Calculated properties

At the vdW-DF3-opt2 level, LuFe2O4 (R-3m) shows a V/N of 12.0 Å3/atom. As measured, LuFe2O4 (R-3m) has a volume of 12.34 Å³/atom (diffraction).
According to PBE+D3, rock-salt lithium chloride (Fm-3m) (remark: of the electrons alone, at long wavelengths) has a refractive index n of 1.74 and a birefringence δ of 0.000. In the lab, it shows a refractive index of 1.662 (at 589.3 nm, immersion method).